Simulation summary

intermetallic Co₆NiPd (Pmm2, no. 25) ((1+1) SL) was studied in DFT-PBEsol, where its volume per atom equals 11 Å³ per atom.
Mg2CdAs2 (P-4m2) was studied in MACE-MPA-0 (machine-learned potential), where its volume per atom equals 22 Å³ per atom.
the titanium tin selenide TiSnSe₄ (I4̄, no. 82) ((1+1) SL) was studied in DFT-PBEsol, where its volume per atom equals 28 Å³ per atom.
Within PET-MAD-S 1.6 (machine-learned potential), Bi₂SnInCu₂Pd₂ (P3m1, no. 156) ((1+1) SL) is found to have a volume per atom of 21 Å³ per atom.
ordered PbSe₀.₅S₀.₅ (P4/mmm, no. 123) ((3+3) SL) was studied in MACE-MPA-0 (machine-learned potential), where its volume per atom equals 29 Å³ per atom.
Within PET-OMat-S (machine-learned potential), ferroelectric LiNbO3 (R3c) is found to have a volume per atom of 11 Å³ per atom. Experiment gives it a volume of 10.62 Å³/atom (diffraction).
3R-WS₂ (R3m, no. 160) was studied in GFN1-xTB (tight binding), where its volume per atom equals 17 Å³ per atom. Experimentally, it has a volume of 17.74 Å³/atom (diffraction).
Ni₂PdPt₃CoFe (Pmm2, no. 25) ((1+1) SL) was studied in EAM (force field), where its volume per atom equals 13 Å³ per atom.